DFT results

Task: estimate the HSE06 result for tetragonal Li4Co (I4/m).
Answer: computed VBM–CBM gap 0.0 eV

Q: What does LDA give for rhombohedral ordered Mg0.2Cd0.8Te (R3m)?
A: The computed VBM–CBM gap is 0.9 eV.

Q: What does N12-SX give for monoclinic YScGa2N4 (C2/m) (at the lattice parameters of YScIn2N4)?
A: The computed VBM–CBM gap is 2.5 eV.

Q: What does HSE06 give for cubic AgCoZnGa (F-43m)?
A: The computed VBM–CBM gap is 0.0 eV.

Task: estimate the HSE06 result for rhombohedral Ba2AuCu2 (R-3m) (at the lattice parameters of Ba2RhCu2).
Answer: computed VBM–CBM gap 0.0 eV

Task: estimate the mTASK result for anti-Ruddlesden–Popper Ca4As2O (I4/mmm).
Answer: computed VBM–CBM gap 2.6 eV

Task: estimate the HSE06 result for SrMg4S3O2 (Cm).
Answer: computed VBM–CBM gap 3.3 eV

Task: estimate the M06-SX result for monoclinic ScBiO4 (C2/c).
Answer: computed VBM–CBM gap 3.1 eV

Q: What does HISS give for tetragonal CuScTe2 (I-42d)?
A: The computed VBM–CBM gap is 2.2 eV.

Task: estimate the HISS result for orthorhombic YZrCu2 (Amm2).
Answer: computed VBM–CBM gap 0.0 eV

Q: What does rMGGAC give for 6H-silicon carbide (P6_3mc) (+1% (11-20) biaxial strain)?
A: The computed VBM–CBM gap is 2.6 eV.
Experiment gives unstrained SiC (6H, P63mc) a band gap of 3.03 eV (0 K, indirect).

Q: What does DD-RSH-CAM give for tetragonal Zn2SbBr (P-4m2)?
A: The computed VBM–CBM gap is 1.8 eV.

Q: What does HSE12s give for Si3Ge2Sn (I-4m2)?
A: The computed VBM–CBM gap is 0.7 eV.

Q: What does GW (G0W0@r²SCAN) give for rhombohedral CdInPSe (R3m) (at the lattice parameters of CdInPS)?
A: The computed VBM–CBM gap is 1.6 eV.

Q: What does LDA give for rhombohedral CsGaS2 (R-3m) (at the lattice parameters of CsScS2)?
A: The computed VBM–CBM gap is 1.3 eV.

Task: estimate the HSE03 result for rhombohedral Si3C (R3m) (under an applied pressure of 5 GPa).
Answer: computed VBM–CBM gap 0.0 eV

Q: What does AM05 give for trigonal ordered Cd0.25Zn0.75S0.75Te0.25 (P3m1) (under an applied pressure of 0.5 GPa)?
A: The computed VBM–CBM gap is 0.2 eV.

Q: What does HSE06 give for orthorhombic In4AlN3Sb2 (Imm2)?
A: The computed VBM–CBM gap is 0.0 eV.

Task: estimate the HSE06+D3(BJ) result for hexagonal ordered In0.25Al0.75Se (P6_3mc) (under an applied pressure of 3 GPa).
Answer: computed VBM–CBM gap 1.3 eV

Q: What does HSE06 give for orthorhombic ordered K0.75Rb0.25I (Cmmm)?
A: The computed VBM–CBM gap is 5.0 eV.

Q: What does HISS+SOC give for orthorhombic ordered Ta0.75Nb0.25W0.5Mo0.5 (Pmm2)?
A: The computed VBM–CBM gap is 0.0 eV.

Task: estimate the HSE06 result for tetragonal BaAg2Br8 (I422) (remark: doubtful: the run may have ended in a false, metastable or unconverged electronic or spin state).
Answer: computed VBM–CBM gap 0.2 eV

Q: What does HSE06 give for TiSi3C4 (Amm2) (-1% biaxial strain in the (001) plane)?
A: The computed VBM–CBM gap is 2.3 eV.

Task: estimate the r²SCAN0 result for SnO2 (I-42d).
Answer: computed VBM–CBM gap 5.2 eV
Experimentally, SnO2 (P42/mnm) has a band gap of 3.6 eV (bulk).

Q: What does HSE06 give for tetragonal Y2SiTe (P4/mmm)?
A: The computed VBM–CBM gap is 0.0 eV.

Q: What does HSE06 give for wolframite indium niobate?
A: The computed VBM–CBM gap is 4.8 eV.

Task: estimate the HSE06 result for cubic WMoPtAl (F-43m).
Answer: computed VBM–CBM gap 0.0 eV

Task: estimate the BEEF-vdW result for orthorhombic Ba2Hg3Ga (Pmm2).
Answer: computed VBM–CBM gap 0.0 eV

Q: What does HSE06 give for tetragonal CaIrSn (P4/nmm) (under an applied pressure of 4.5 GPa)?
A: The computed VBM–CBM gap is 0.0 eV.

Q: What does r²SCAN give for tetragonal Cu2HgSnS4 (I-42m) (-1.6% uniaxial deformation along [100])?
A: The computed VBM–CBM gap is 0.0 eV.
In the lab, unstrained Cu2HgSnS4 (I-42m) shows a band gap of 0.83 eV (powder, UV/Vis/NIR diffuse reflectance).

Q: What does HSE06 give for trigonal KLiPdCl6 (P312) (-2.4% (11-20) biaxial strain)?
A: The computed VBM–CBM gap is 2.7 eV.

Q: What does r²SCAN give for C40 VSi2 (P6222) (+2.25% shear strain between [11-20] and [1-100])?
A: The computed VBM–CBM gap is 0.0 eV.
In experiments on unstrained VSi2 (P6222), the band gap is 0 eV (a metal, no gap).